Computed values

| Formula | Space group | Case | Theory | Remark | Result | lab value |
|---|---|---|---|---|---|---|
| tetragonal U₂Ir₂Sn | P4/mbm | neutral tin vacancy defect (Vac(Sn)), simulation box of 30 atoms | PBEsol | doubtful | net spin magnetization integrated over the cell 9.009 μB | - |
| tetragonal SrMgAg | P4/nmm | - | OFR2 | doubtful: it includes the strain energy of another functional's geometry | formation energy from the elements -0.21 eV/atom | - |
| Zn3S2Te | P3m1 | - | r2SCAN | - | lattice parameter a 3.987 angstrom; unit-cell parameter c 9.773 angstrom | - |
| CaSnO3 | Pnma | (100) surface, 11.4 Å film | N12 | - | theoretical VBM–CBM gap 1.79 eV | bulk CaSnO3 (Pnma): optical gap = 4.44 eV (at an unstated temperature) |
| tetragonal SrY₄Rh₅ | P4/mmm | - | MACE-MPA-0 (machine-learned potential) | - | atomic volume 21.0 Å³ per atom | - |
| trigonal HfTaSe₄ | P-3m1 | neutral antisite tantalum on the hafnium sublattice (Ta(Hf)), simulation box of 36 atoms | HSE06+D3(BJ) | - | electronic DOS in a window of about ±0.4 eV centered on the Fermi energy 0.323 states/eV per atom | - |
| rhombohedral Y₂Rh₃Si | R-3m | - | r2SCAN+rVV10 | - | electronic DOS in a window of about ±0.4 eV centered on the Fermi energy 0.479 states/eV per atom | - |
| tetragonal Sc₃AuGa₂ | P4/mmm | - | LDA | doubtful | electronic DOS in a window of about ±0.2 eV centered on the Fermi energy 0.838 states/eV per atom | - |